Computed values

Compound & Symmetry & Case & Theory & Remark & Result & experiment \\
\hline
orthorhombic In4Ba5Te4S7 & Imm2, no. 44 & - & vdW-DF2 & - & calculated band gap 0.94 eV & band gap 2.13 eV (optical absorption edge) \\
monoclinic KInSe2 (potassium indium selenide) & C2/c, no. 15 & based on the r²SCAN-rVV10 crystal structure & G0W0 and the Wannier-Mott model, for the lowest exciton, which may be dark or indirect & with the binding by the Wannier–Mott model & calculated optical gap 3.02 eV & KInSe2 (C2/c): band gap 2.71 eV (film, UV/visible spectroscopy) \\
cubic HoIr2 intermetallic & Fd-3m, no. 227 & - & vdW-DF2 & - & energy of formation -0.90 eV per atom & - \\
zinc-blende ZnS & - & - & r²SCAN+D4 & - & isotropic shear modulus 35.8 GPa; isotropic Young's modulus 93.6 GPa; isotropic Poisson's ratio 0.307; elastic constant C11 109 GPa; elastic constant C12 66.5 GPa; elastic constant C13 66.5 GPa & shear modulus 31.5 GPa (sphalerite, 298 K, isotropic average), Young's modulus 75 GPa (zincblende), Poisson's ratio 0.31 (sphalerite, isotropic polycrystal average), C11 104.6 GPa (zincblende, 300 K), C12 65 GPa (cubic, single crystal) \\
orthorhombic BaFe2Se3 (barium iron selenide) & Pnma, no. 62 & - & r²SCAN+D4 & - & energy of formation -1.09 eV per atom & - \\
Co3O4 & Fd-3m & - & PBE+U & the highest polar mode's & TO phonon at Γ 636 cm⁻¹ & - \\
tetragonal Ta5Si3 & - & - & PET-OMat (a learned potential that was trained on PBE), at its own relaxed structure and not DFT's & - & volume 16.0 Å³ per atom & volume 15.44 Å³/atom (diffraction) \\
δ-SnAu & - & - & RPBE & - & volume 24.6 Å³ per atom & volume 22.35 Å³/atom (diffraction) \\
monoclinic VNaSi2O6 & C2/c, no. 15 & - & r²SCAN0 & - & lattice constant a 9.596 Å; lattice constant b 8.675 Å; lattice constant c 5.281 Å; cell angle β 106.86 degrees & a = 9.634, b = 8.741, c = 5.296 Å (on the paper's own axes) \\
monoclinic Mn2Al3Si3O14H3 & P2_1/m, no. 11 & - & rVV10 & - & bulk modulus 134 GPa & - \\
orthorhombic ZrI3 (zirconium iodide) & Pmmn, no. 59 & - & DFT (r2SCAN) & - & volume 41.7 Å³ per atom & ZrI3 (P63/mcm): volume 37.78 Å³/atom (diffraction) \\
Nb2CAs MAX phase & - & - & HSEsol & - & bulk modulus 241 GPa & bulk modulus 224 GPa (295 K, synchrotron X-ray diffraction in a diamond anvil cell to 41 GPa) \\
B1 RbCl & - & - & r²SCAN+rVV10 & - & highest phonon at Γ with LO-TO splitting 179 cm⁻¹; LO phonon at Γ 179 cm⁻¹ & zone-centre LO phonon 171 cm⁻¹ \\
zinc-blende AlSb & - & - & DFT (r2SCAN) & - & energy of formation -0.27 eV per atom & formation enthalpy -50.2 kJ/mol \\
coulsonite (V2FeO4) & - & - & optB86b-vdW & - & isotropic shear modulus 42.6 GPa; isotropic Young's modulus 119 GPa; isotropic Poisson's ratio 0.396; elastic constant C11 235 GPa; elastic constant C12 169 GPa; elastic constant C13 169 GPa & - \\
α-Cr2O3 & - & - & DFT-PBE & - & spin moment of Cr 2.23 μB & ordered moment 2.76 μB (corundum, for Cr) \\
orthorhombic ZrGeTe4 & Cmc2_1, no. 36 & - & hybrid DFT (HSE06) & - & volume 30.9 Å³ per atom & volume 29.04 Å³/atom (150 K, diffraction) \\
α-Ca & - & - & DFT (r2SCAN) & - & net moment 0.00 μB per atom & - \\
orthorhombic Cs2CuNbSe4 (cesium copper niobium selenide) & Fddd, no. 70 & - & B3LYP & - & calculated least direct gap 3.23 eV & - \\
tetragonal HfAu2 intermetallic & I4/mmm, no. 139 & - & r²SCANh & - & energy of formation -0.60 eV per atom & - \\
orthorhombic NaGe3P3 & Pmc2_1, no. 26 & - & vdW-DF2 & - & lattice constant a 3.771 Å; lattice constant b 8.559 Å; lattice constant c 10.789 Å & a = 3.628, b = 8.407, c = 10.332 Å (93 K, diffraction, on the paper's own axes) \\
monoclinic In2Li2GeSe6 & Cc, no. 9 & - & revPBE & - & energy of formation -0.68 eV per atom & - \\
Ni3Sn4 & C2/m & - & OFR2 & - & energy of formation -0.22 eV per atom & formation enthalpy -168 kJ/mol (solution calorimetry in liquid tin) \\
Bi6Cu3S10I & Pnma & - & DFT (LDA) & - & volume 22.5 Å³ per atom & volume 23.98 Å³/atom (296 K, diffraction) \\
layered perovskite TiSr2O4 & - & - & hybrid DFT (HSE06) & without LO-TO splitting & top optical phonon 575 cm⁻¹ & highest zone-centre phonon 578 cm⁻¹ (powder, Raman) \\
olivine NiLiPO4 & - & - & PBE0 & - & lattice constant a 10.049 Å; lattice constant b 5.858 Å; lattice constant c 4.675 Å & a = 10.02 Å (olivine, orthorhombic Pnma, Pnma setting, on the paper's own axes) \\
half-Heusler FeNbSb & - & - & OFR2 & - & bulk modulus 181 GPa & - \\
LiMgVO4 & Cmcm & - & HSEsol & of the electrons alone, at long wavelengths & refractive index 1.82; birefringence 0.0264 & - \\
monoclinic In2Li2GeS6 & Cc, no. 9 & - & BLYP & - & energy of formation -0.81 eV per atom & - \\
KAl3(SO4)2(OH)6 & R-3m & - & rev-vdW-DF2 & - & calculated least direct gap 6.08 eV & - \\
tetragonal Ba2TbNbO6 (barium terbium niobium oxide) & I4/m, no. 87 & - & B3LYP & - & static permittivity 49.0 & Ba(Tb0.5Nb0.5)O3 (alloy, complex perovskite): static permittivity 39 (at microwave frequency) \\
monoclinic TaCl5 (tantalum chloride) & C2/m, no. 12 & - & DFT-PBE & - & volume 36.1 Å³ per atom & volume 26.38 Å³/atom (193 K, diffraction) \\